Computed values

The (11-20) surface plane of GaLaNi in P63/mmc (8.5 Å slab) was studied in DFT-HSE06, where its work function φ equals 3.56 eV. A 2D sheet of Cu2Te3Ti in P21/m (layer count 2) was studied in r2SCAN+D3(BJ), where its density of states within about 0.2 eV of the Fermi energy equals 0.191 states/eV per atom. Cl_{Se} in Ag2BaSe2SiTe2 in Fmm2 (site fraction 1/8) was studied in DFT-r2SCAN (remark: doubtful), where its substitution energy equals 0.34 eV. AlGaLi2Se3Te in P1 was studied in DFT-PBEsol, where its calculated density equals 4.003 g/cm³, its ⟨dNN⟩ equals 2.466 Å, its lattice constant a equals 6.867 Å, its b-axis length equals 6.994 Å, its lattice constant c equals 8.484 Å and its mean Te–neighbor distance (4 nearest neighbors) equals 2.667 Å. The (0001) surface of Mg4Rh2Ag3 in P-3m1 (8.4 Å film) was studied in DFT-PBEsol, where its surface energy per unit area equals 1.26 J/m^2. Within DFT-HSE06, the (11-20) surface plane of B2PSb in R3m (6.9 Å slab) is found to have a computed Eg (direct) of 1.353 eV. Within DFT-r2SCAN, V_{Fe}× (site 1 of 3) in Fe3O12RuSr4 in P4/mmm (40 atoms/cell) is found to have a mean outward relaxation of the nearest neighbours around the defect of 0.256 Å and a largest displacement of a host atom of 0.357 Å. V_{Ir}× (site 1 of 3) in CuGa3Ir4La2 in P-4m2 (30 atoms/cell) was studied in DFT-HSE06, where its density of states within about 0.4 eV of the Fermi energy equals 0.368 states/eV per atom. Within DSH, Li_{W} in 2H-tungsten diselenide (site fraction 1/18) is found to have a computed widest band gap in the vicinity of the Fermi level of 0.495 eV and a maximum site-projected spin moment of 0.130 μB. In the lab, undoped WSe2 (2H, P63/mmc) shows a band gap of 1.3 eV (time-resolved ARPES). Within DFT-r2SCAN, the (10-10) surface plane of Ag5Au in P-62m (12.9 Å slab) is found to have a surface energy per unit area of 1.03 J/m^2. Mo3TaW in I4mm was studied in r2SCAN+SOC, where its density of states within about 0.4 eV of the Fermi energy equals 0.400 states/eV per atom. Ag_{Ge} in stannite copper zinc germanium sulfide (site fraction 1/4) was studied in DFT-r2SCAN, where its lattice constant a equals 5.314 Å, its lattice constant c equals 10.61 Å, its mean dopant–neighbour distance over the 4 closest atoms equals 2.425 Å and its relative change in mean atomic volume equals 1.105 %. Te_{As} in As2BaLi4 in R-3m (site fraction 1/14) was studied in SevenNet-l3i5 (machine-learned potential), where its substitution energy equals -0.86 eV. The (11-20) surface plane of CuSiY in P-6m2 (4.1 Å slab) was studied in DFT-HSE06, where its density of states within about 0.2 eV of the Fermi energy equals 0.246 states/eV per atom. Within DFT (LDA), K2Li2S4Ti in P1 (remark: doubtful) is found to have a harmonic average of the effective mass of holes over crystal directions of 2.332 m_e. Al_{Hf} (8-fold site) in Hf5Si3 in P63/mcm (site fraction 1/20) was studied in DFT-r2SCAN, where its substitution energy equals 1.19 eV. Within DFT-PBEsol, Ta2Rh3 in Fdd2 is found to have a bulk modulus K of 262 GPa. The (010) surface of Sr2GaSbP in P21/m (4.4 Å film) was studied in DFT (LDA), where its computed energy gap equals 0.18 eV. Pt_{Pd} in Heusler InPd2Sc (site fraction 1/16) was studied in DFT-r2SCAN, where its substitution energy equals -0.38 eV. Within TM, the (110) surface plane of nickel monoboride in I41/amd (4.1 Å slab) (remark: doubtful: it includes the strain energy of another functional's geometry) is found to have a surface energy per unit area of 2.15 J/m^2. Within SevenNet-0 (machine-learned potential), FeHf5Mn4 in P4/mmm is found to have a mean atomic volume of 15.6 Å³/atom. Within DFT-PBEsol, V_{Sn}× in Cu4Ge3SnSr2 in P-4m2 (relative to the pure elements, supercell of 40 atoms) is found to have an energy of formation of 1.42 eV. Within MS-PBEl, L12 Ir3Ta is found to have a density of states within about 0.2 eV of the Fermi energy of 0.353 states/eV per atom and an average Fermi velocity of 6.093 10⁵ m/s. Within DFT-r2SCAN, Eu substituting for Ba in Ba2ScRuO6 in Fm-3m (1 in 6) (remark: not the ground state) is found to have a density of states within about 0.4 eV of the Fermi energy of 0.200 states/eV per atom, a spin polarisation near the Fermi level of -11.30 %, a total spin moment per cell of 15.08 μB and a maximum site-projected spin moment of 6.276 μB.